* Ni3Ag3Sn2 in No. 6, ε_[100] = +1.6%, uniaxial: DFT (PBEsol) lattice parameter along the a axis 5.308 Å, unit-cell edge length b 4.309 Å, unit-cell edge length c 5.422 Å, theoretical density 9.886 g cm⁻³, average distance from each atom to its closest neighbor 2.584 Å, shortest Ni–neighbor distance in the first coordination shell 2.498 Å
* Au6SnGe in Pmm2, -2.4% biaxial strain in the (001) plane: PW91 DOS near E_F (about ±0.2 eV) 0.297 states/eV per atom
* NaMgMnF6 in No. 15: PBE+U ΔE_f -3.16 eV/atom
* ZrMoN2 in No. 174: PET-OMat-S (machine-learned potential) ΔE_f -1.03 eV/atom
* ZrSn2Si3O12 in No. 1: DFT (PBEsol) theoretical density 3.769 g cm⁻³, average distance from each atom to its closest neighbor 1.714 Å, lattice parameter along the a axis 5.148 Å, unit-cell edge length b 5.671 Å, unit-cell edge length c 9.299 Å, average Sn-site bond length (4 nearest neighbors) 1.957 Å
* Ag3Cl2Br in No. 139: DFT (PBE) ΔE_f -0.42 eV/atom
* GeSi2O6 in C222, at 3 GPa: DFT (PBE) computed direct band gap 4.597 eV
* Al8P7N in No. 160: DFT-LDA atomic volume 18.7 Å³ per atom
* In4GaAl2P7 in R3m, at 2 GPa: DFT (PBEsol) atomic volume 22.6 Å³ per atom
* beta-LiPb, ε_[110] = -2.4%, uniaxial: PET-MAD-S 1.6 (machine-learned potential) atomic volume 22.1 Å³ per atom; vs expt.: unstrained LiPb (Pm-3m): volume = 21.84 Å³/atom (diffraction)
* TiCoAl2 in P4/mmm: PW91 (remark: doubtful: it includes the strain energy of another functional's geometry) ΔE_f -0.48 eV/atom
* ZrAg5Sn2 in No. 25: PET-OMAD-S (machine-learned potential) (remark: doubtful: it relaxed to a cell whose proportions differ from the given one's by over 8%) Voigt–Reuss–Hill shear modulus 24.98 GPa, aggregate Young's modulus Y (VRH) 69.08 GPa, polycrystalline Poisson's ratio ν (Hill average) 0.383, speed of sound (longitudinal, polycrystalline) 3.696 km/s, polycrystalline shear wave velocity 1.611 km/s, Debye characteristic temperature from elastic data 204.0 K